First-principles data

UPt(112̄0) surface (R3̄m), t_film = 7.1 Å | PBEsol+SOC | surface energy 1.89 J/m2
Ca₂PdAu(010) surface (P2₁/m), t_film = 8.9 Å | HSE | density of states within about 0.2 eV of the Fermi level 0.418 states/eV per atom
Gd₂Ge₂O₇ (gadolinium pyrogermanate) (C2/m), neutral V(Ge), periodic cell with 33 atoms | HSE (remark: doubtful) | calculated widest gap near the Fermi level 2.727 eV
ordered Cd₀.₅Zn₀.₅In₂O₄ (R3m), neutral Cd(Zn), periodic cell with 56 atoms | DD-r2SCANH | calculated widest gap near the Fermi level 2.780 eV | calculated gap between filled and empty levels 2.780 eV
ordered In₀.₂₅Ga₀.₇₅As (Pm), neutral V(As) (site 3 of 4), pure-element reservoirs, 32-atom supercell | r²SCAN | formation energy 2.95 eV
Pd₃AgCu₂ (P4/mmm), neutral V(Cu), periodic cell with 24 atoms | r²SCAN (remark: doubtful) | density of states within about 0.4 eV of the Fermi level 1.130 states/eV per atom
Mg₃Si₂ (P4/mbm) | AM05 | density of states within about 0.4 eV of the Fermi level 0.292 states/eV per atom
PtAu(100) surface (Cmmm), t_film = 5.6 Å | vdW-DF3-opt1 (remark: doubtful) | density of states within about 0.2 eV of the Fermi level 0.761 states/eV per atom
V₁₁Ir(001) surface (Immm), t_film = 12.5 Å | HSE | calculated band gap 0.00 eV
Pd₂TlSe₃ (P3̄m1), Ge(Tl), 1 out of 6 | r²SCAN | substitution energy 1.42 eV
HfSn₃O₈ (P2) | MACE-MPA-0 (machine-learned potential) | formation energy -2.27 eV/atom
Ca₃CuIn₃Si₂ (P6̄2m) | r²SCAN | volume 22.4 Å³/atom
HfZrMoRh (F4̄3m), Ni(Rh), 1 out of 8 | GGA-PBEsol | substitution energy 0.95 eV
HfTi₂VSe₈ (P2/m), isolated sheet, thickness 1 layer | r²SCAN (remark: doubtful: it includes the strain energy of another functional's geometry) | formation energy -1.20 eV/atom
Al8AsSb7 (P3m1), Cd substituting for Al (site 6 of 8), 1 in 32 | GGA-PBEsol (remark: doubtful: the moment doesn't fit the electron count, so bands are partly filled on this k-mesh) | net spin moment of the cell 0.517 μB | largest spin moment on one atom 0.057 μB
Y3RhIn2Al3 (P-62m), (10-10) surface, 18.5 Å film | DFT-LDA (remark: doubtful) | density of states within about 0.2 eV of the Fermi level 0.668 states/eV per atom
HfNb₂IrO₈ (Cmmm), neutral Hf(Nb), periodic cell with 24 atoms | optB88-vdW | density of states within about 0.4 eV of the Fermi level 0.110 states/eV per atom
YAg₂Al(110) surface (Fm3̄m), t_film = 11.9 Å | r2SCAN+rVV10 (remark: doubtful: it includes the strain energy of another functional's geometry) | surface energy 1.38 J/m2
TiSi2C3 (P3m1) | r²SCAN | lattice constant a 3.146 Å | lattice constant c 7.865 Å
SrCu2SnSb2 (P-3m1), Te substituting for Sb, 1 in 8 | HSE | density of states within about 0.4 eV of the Fermi level 0.165 states/eV per atom
Sc₃CoIn₃Ge₂ (P31m), Al(Ge), 1 out of 6 | r2SCAN+SOC (remark: doubtful: it includes the strain energy of another functional's geometry) | substitution energy 0.49 eV
Tl₂ReCl₂Br₄(001) surface (C2/m), t_film = 17.7 Å | HSE (remark: not the ground state) | ionization energy 6.71 eV
AgIF₆ (Fm3̄m), Pt(Ag), 1 out of 4 | DD-r2SCANH (remark: doubtful) | calculated widest gap near the Fermi level 2.568 eV | net spin moment of the cell 0.000 μB | largest spin moment on one atom 0.000 μB
ordered Sr₀.₅Ca₀.₅Mg₂Ag₄ (P4/mmm) | PET-OMat-S (machine-learned potential) | volume 21.4 Å³/atom
Zr₂TiMoC₄ (R3m), neutral Cᵢ, periodic cell with 32 atoms | r²SCAN | density of states within about 0.4 eV of the Fermi level 0.235 states/eV per atom
MgPt₅Al₂ (I4/mmm) | MACE-MPA-0 (machine-learned potential) (remark: without LO-TO splitting) | highest zone-center phonon frequency 309 cm-1
Mn₂Fe₂Co (I4/mmm), neutral Co(Fe), periodic cell with 25 atoms | r²SCAN | density of states within about 0.4 eV of the Fermi level 0.547 states/eV per atom | spin polarisation near the Fermi level 29.50 % | net spin moment of the cell 49.41 μB | largest spin moment on one atom 3.099 μB
ScIrCoGa (F-43m), (110) surface, 10.7 Å film | GGA-PBEsol | mean distance to the nearest neighbour 2.550 Å | distance between the film's outermost nuclei 8.912 Å | shortest distance between two atoms 2.425 Å
Ta (tantalum) (Fd3̄m) | GGA-PBEsol | volume 18.2 Å³/atom; vs measured: Ta (P-421m): volume 18.34 Å³/atom (diffraction)
Ta₂WCN₂ (P1), O(N) (site 2 of 2), 1 out of 12 | r²SCAN | density of states within about 0.4 eV of the Fermi level 0.187 states/eV per atom
TaPt₂(001) surface (Cmcm), t_film = 7.1 Å | r²SCAN | work function 4.84 eV
NaCrSe₂ (R3m), S(Se) (site 2 of 2), 1 out of 14 | DD-r2SCANH | calculated widest gap near the Fermi level 1.375 eV | calculated gap between filled and empty levels 1.375 eV | net spin moment of the cell 21 μB | largest spin moment on one atom 3.220 μB